DFT results

[MACE-MPA-0 (machine-learned potential)] InCu7O4 (P2/m), +1% uniaxial strain along [001]: mean atomic volume = 14.3 Å³/atom
[DFT-PBEsol] trigonal PdNi₂ (P3̄m1) (remark: doubtful): DOS within ~0.2 eV of E_F = 1.670 states/eV per atom, maximum atom-resolved spin moment = 0.720 Bohr magnetons
[DFT-PBEsol] orthorhombic Hf₂TiNb₂N₅ (Immm), biaxial ε_∥ = +2.25%, (010) plane: mean atomic volume = 11.0 Å³/atom
[DFT (LDA)] orthorhombic boron nitride (Fmm2), biaxial ε_∥ = +1.5%, (010) plane: calculated energy gap = 3.12 eV; vs experiment: unstrained BN (phase not stated): band gap 6.4 eV (300 K, indirect)
[PET-OMat-S (machine-learned potential)] trigonal HgBe₃S₂Te₂ (P3m1): E_form = -0.41 eV atom⁻¹
[DFT-PBE] rhombohedral LiAgO (R3m): mean atomic volume = 12.3 Å³/atom
[DFT-r2SCAN] cubic WNi₂Al (Fm3̄m), under an applied pressure of 16 GPa: DOS within ~0.2 eV of E_F = 0.561 states/eV per atom
[DFT-PBE] PtHgO2 (P21/c): conduction-band effective mass = 1.33 m_0
[DFT-r2SCAN] C15 HfZn₂ (Fd3̄m): mean atomic volume = 16.1 Å³/atom; vs experiment: volume 16.34 Å³/atom (diffraction)
[DFT-PBE] tetragonal LFP (I4̄): E_form = -1.93 eV atom⁻¹; vs experiment: LiFePO4 (triphylite, Pnma): formation enthalpy -1616 kJ/mol (298 K)
[HSE06@PBE] rhombohedral ordered Na₀.₅Li₀.₅BiF₆ (R3̄m): calculated energy gap = 4.69 eV
[DFT-PBEsol] rock-salt NaCl (Fm-3m), on the lattice of AgCl (remark: without LO-TO splitting): highest Γ-point phonon frequency = 206 cm^-1; vs experiment: NaCl (Fm-3m): highest zone-centre phonon 164 cm⁻¹ (film, far-infrared transmission)
[rSCAN] rhombohedral NaSn₂As₂ (R3̄m): DOS within ~0.2 eV of E_F = 0.291 states/eV per atom
[PET-OMat-S (machine-learned potential)] orthorhombic TaReMoP₃ (Amm2) (remark: without LO-TO splitting): highest Γ-point phonon frequency = 426 cm^-1
[DFT-PBEsol] ScLuO3 (P3m1), on the lattice of AlLuO3 (remark: doubtful): calculated energy gap = 4.05 eV
[DFT-PBEsol] trigonal TlAuSnF₆ (P3m1): E_form = -1.78 eV atom⁻¹